Calculated properties

Compound, Symmetry, measured, Functional, Remark, Static dielectric constant
Na2MoO4, Fd-3m, "static permittivity 4.1 (α, ceramic, at 13.394 GHz, sintered at 660 °C)", DFT (LDA), -, 5.9
thortveitite-type Mn2P2O7, -, "static permittivity 7.34 (powder, microwave dielectric measurement)", DFT-HSE06, -, 9.5
Ta4Ba5O15, P-3m1, "static permittivity 30 (ceramic, at microwave frequencies)", HSEsol, -, 35.2
BaGa2Ge2O8, P21/c, "static permittivity 7 (P21/a, ceramic, at ~13 GHz, 98% dense)", revPBE+D3, -, 7.8
rock-salt NiO, -, "static permittivity 11.63 (single crystal, THz time-domain transmission)", PBEsol+U, "on the crystal relaxed again in that, with a U of 6.2 eV on Ni", 12.7
rock-salt RbCl, Fm-3m, "static permittivity 4.9 (single crystal, 293 K, at 1 kHz)", HSE06+D3, -, 4.7
ZnBi2B2O7, Pba2, "static permittivity 18.3 (orthorhombic, single crystal, 298 K, component eps33, constant stress)", PBE0, -, 20.7
ZnBa2Si2O7, C2/c, "static permittivity 7 (polycrystal, microwave measurement)", DFT-r2SCAN, -, 9.0
ScSmO3, Pnma, "static permittivity 18 (perovskite, single crystal)", PBE+D3, -, 25.5
scheelite-type BaMoO4, I41/a, "static permittivity 8.6 (polycrystal, microwave dielectric measurement)", DFT-PBE, -, 10.7
cubic SrGeO3, -, "static permittivity 100 (perovskite, approximate, powdered compact, capacitance at 100 kHz, decompressed high-pressure phase, far-IR reflectivity and capacitance)", r²SCANh, -, 19.2
tetragonal rutile SnO2, -, static permittivity 12.5, DFT-PBE, -, 13.0
BaHo2ZnO5, Pnma, "static permittivity 17.2 (ceramic, at 9.8 GHz)", DFT-HSE06, -, 19.7
MnBaO3, P63mc, -, "r²SCAN+D3, with HSE06's ε∞", -, 34.7
cubic double perovskite NbAlSr2O6, -, "static permittivity 31 (ceramic, microwave frequency)", r²SCAN+D3, -, 24.5
rock-salt SrS, -, static permittivity 9.4, PBE0, -, 10.6
corundum-type Mg4Ta2O9, P-3c1, "static permittivity 11.5 (ceramic, at microwave frequency)", HSE06+D3, -, 11.3
triclinic MoZnO4, -, "static permittivity 8.67 (ceramic, microwave frequency)", r²SCAN0, -, 8.2
triclinic Mo2Ag2O7, -, "static permittivity 13.3 (ceramic, microwave, sintered at 460 C)", r²SCAN+D3, -, 16.0
inverse spinel Fe2MgO4, Imma, "Fe2MgO4 (Fd-3m): static permittivity 8.53 (ceramic, at 6.6 cm wavelength, sintered 1200 C, slowly cooled)", "r²SCAN+U, with HSE06's ε∞", -, 13.4
layered perovskite Ti2La2O7, P21, "static permittivity 47 ((110) layered perovskite, at microwave frequency)", HSE06+D3, -, 46.8
rock-salt PbTe, -, "static permittivity 412 (300 K, bulk)", DFT-PBEsol, -, 193.0
LiGaO2, Pna21, static permittivity 8.5 (for longitudinal-wave transducer element), DFT-r2SCAN, -, 6.6
α-TeO2, P41212, "static permittivity 23.4 (single crystal, 298 K)", r²SCAN0, -, 18.3